First-principles data

vdW-DF2 gives Ga2TeSe (P-6m2) (+1.2% uniaxial strain along [11-20]) a lowest optical-branch frequency at the BZ center (negative for an imaginary mode) of 10.57 1/cm.
DFT (LDA) predicts that Bi2Te3-type In₂Te₃ (R-3m, #166) has a lowest optical-branch frequency at the BZ center (negative for an imaginary mode) of 36.09 1/cm.
DFT-PBEsol gives ordered GeS₀.₆Se₀.₄ (C2/m, #12) a lowest optical-branch frequency at the BZ center (negative for an imaginary mode) of -87.82 1/cm.
PET-OMat-S (machine-learned potential) gives Na3 P2 Sb1 Sr3 (P-62m, #189) a lowest optical-branch frequency at the BZ center (negative for an imaginary mode) of 71.28 1/cm.
MACE-MPA-0 (machine-learned potential) gives ordered Sn₀.₄Si₀.₁Ge₀.₅ (Imm2, #44) a lowest optical-branch frequency at the BZ center (negative for an imaginary mode) of 33.52 1/cm.
DFT-PBEsol gives Ag1 Cl4 Cu3 (I-42m, #121) (+1.6% biaxial strain in the (001) plane, other dimensions held) a lowest optical-branch frequency at the BZ center (negative for an imaginary mode) of 26.29 1/cm.
As measured, unstrained Al1 O3 Y1 (Pnma) has a refractive index of 1.97 (mean index). As measured, unstrained Al1 O3 Y1 (orthorhombic distorted perovskite (Pbnm), Pnma) has an electronic permittivity of 3.677 (single crystal, along a, 300 K, spectroscopic ellipsometry). DFT-r2SCAN predicts that Al1 O3 Y1 (Imma, #74) (-1% uniaxial strain along [100]) has a lowest optical-branch frequency at the BZ center (negative for an imaginary mode) of 99.70 1/cm, an average high-frequency dielectric constant of 3.936 and a mean long-wavelength refractive index of 1.984.
MACE-MPA-0+D3(BJ) (machine-learned potential) gives Li4Sn2Se3STe2 (P1) a lowest optical-branch frequency at the BZ center (negative for an imaginary mode) of 31.87 1/cm.
PET-MAD-S 1.6+D3(BJ) (machine-learned potential) predicts that Ga5 In1 P3 Sb3 (P3m1, #156) (at 2 GPa) has a lowest optical-branch frequency at the BZ center (negative for an imaginary mode) of 25.60 1/cm.
PET-MAD-S 1.6 (machine-learned potential) gives Ca2 Mg1 Si3 (R-3m, #166) a lowest optical-branch frequency at the BZ center (negative for an imaginary mode) of -256.4 1/cm.
Stillinger-Weber (force field) predicts that Hg3Zn5S5Se3 (P3m1) has a lowest optical-branch frequency at the BZ center (negative for an imaginary mode) of 23.20 1/cm.
DFT-PBEsol predicts that Al1 Ni3 Ti2 (P4/mmm, #123) (on the lattice of Ti2Ru3Al) has a lowest optical-branch frequency at the BZ center (negative for an imaginary mode) of 49.55 1/cm.
DFT (LDA) predicts that HgO (P3221) has a lowest optical-branch frequency at the BZ center (negative for an imaginary mode) of 37.26 1/cm.
r2SCAN+rVV10 predicts that Cr1 Fe1 Se2 (P-4m2, #115) (remark: not the ground state; doubtful) has a lowest optical-branch frequency at the BZ center (negative for an imaginary mode) of -171.7 1/cm.
r2SCAN+D3(BJ)-ATM predicts that Bi1 O4 Y1 (I4₁/amd, #141) has a lowest optical-branch frequency at the BZ center (negative for an imaginary mode) of -43.92 1/cm, an average high-frequency dielectric constant of 4.793 and a mean long-wavelength refractive index of 2.189.
PET-OMat-S (machine-learned potential) gives Au3 Cu1 (Pm-3m, #221) a lowest optical-branch frequency at the BZ center (negative for an imaginary mode) of 75.32 1/cm.
DFT-HSE06 gives CuY3N (Pm-3m) a lowest optical-branch frequency at the BZ center (negative for an imaginary mode) of 64.11 1/cm.
rVV10 gives Br3 I1 Pd2 Te2 (Pm, #6) a lowest optical-branch frequency at the BZ center (negative for an imaginary mode) of -33.61 1/cm.
DFT (LDA) predicts that Cl4 Cs1 Ge1 Rb1 (I4mm, #107) (+2% uniaxial strain along [110], other dimensions held) has a lowest optical-branch frequency at the BZ center (negative for an imaginary mode) of 36.38 1/cm.
DFT-PBEsol gives Ba2 Ge2 Rh1 Ru1 (P-4m2, #115) (+0.5% uniaxial strain along [100]) a lowest optical-branch frequency at the BZ center (negative for an imaginary mode) of 72.03 1/cm.
DFT-PBEsol predicts that Al2 Ga2 S7 Sr2 Te1 (Cm, #8) has a lowest optical-branch frequency at the BZ center (negative for an imaginary mode) of 48.58 1/cm, an average high-frequency dielectric constant of 5.530 and a mean long-wavelength refractive index of 2.352.
SevenNet-l3i5+D3(BJ) (machine-learned potential) predicts that Bi1 F6 O2 P1 (P-1, #2) (on the lattice of SbPO2F6) has a lowest optical-branch frequency at the BZ center (negative for an imaginary mode) of 29.80 1/cm.
vdW-DF-C09 predicts that Au1 Ba4 (Pm-3m, #221) has a lowest optical-branch frequency at the BZ center (negative for an imaginary mode) of 30.69 1/cm.
DFT-r2SCAN gives O2 Rb1 Sb1 (C2/c, #15) a lowest optical-branch frequency at the BZ center (negative for an imaginary mode) of 58.96 1/cm, a direction-averaged lattice contribution to the thermal conductivity at 300 K of 1.869 W/m·K and an isotropic average of the lattice thermal conductivity tensor at 300 K in the absence of isotopic disorder of 1.874 W/m·K.